First-principles data

Calculations on Ca2N2Br (space group C2/c) (+1% biaxial strain in the (010) plane, other dimensions held) with DFT (r2SCAN) (remark: doubtful: the average over energy may be far from the value at the Fermi level itself, and can even change the other way) yield a mean density of states in a window of roughly ±0.2 eV centred on E$_F$ of 0.360 states/eV per atom. With rVV10, we obtain for VSnSe2Te2 (space group P2/m) (remark: not the ground state) a mass per unit volume of 5.941 g/cm^3, a ⟨d$_{NN}$⟩ of 2.667 Å, a length of lattice vector a of 6.240 Å, a b lattice parameter of 3.549 Å, a c-axis length of 7.373 Å and an angle β between the conventional lattice vectors a and c of 93.99 °. With hybrid DFT (HSE06), we obtain for rhombohedral Sc$_5$Hf$_3$C$_8$ (scandium hafnium carbide) (space group R$\bar{3}$m) (using the Sc$_5$Hf$_3$N$_8$ cell parameters) a mean density of states in a window of roughly ±0.4 eV centred on E$_F$ of 0.412 states/eV per atom. With DFT (r2SCAN), we obtain for trigonal AgCuF$_6$ (silver copper fluoride) (space group P312) (+1.2% shear deformation between [1$\bar{1}$00] and [0001]) an E$_{strain}$ of 0.225 meV per atom and a shearing stress of 0.542 GPa. Experimentally, NbB (Cmcm) has a volume of 11.39 Å³/atom (diffraction). With DFT (r2SCAN), we obtain for NbB (space group Pnma) an average volume per atom of 11.4 Å³/atom. Calculations on tetragonal CdZn$_3$S$_4$ (cadmium zinc sulfide) (space group I$\bar{4}$2m) with PET-MAD-S 1.6+D3(BJ) (machine-learned potential) yield an average volume per atom of 20.6 Å³/atom. With vdW-DF-cx, we obtain for trigonal W$_2$CoNi$_2$Si$_4$ (tungsten cobalt nickel silicide) (space group P3m1) an average volume per atom of 13.9 Å³/atom. Calculations on orthorhombic Fe$_3$Ir$_2$PdNi$_6$ intermetallic (space group Pmm2) (biaxially strained by +2.4% in the (001) plane, cell otherwise fixed) with hybrid DFT (HSE06) yield a net spin moment of 1.39 μ_B/atom.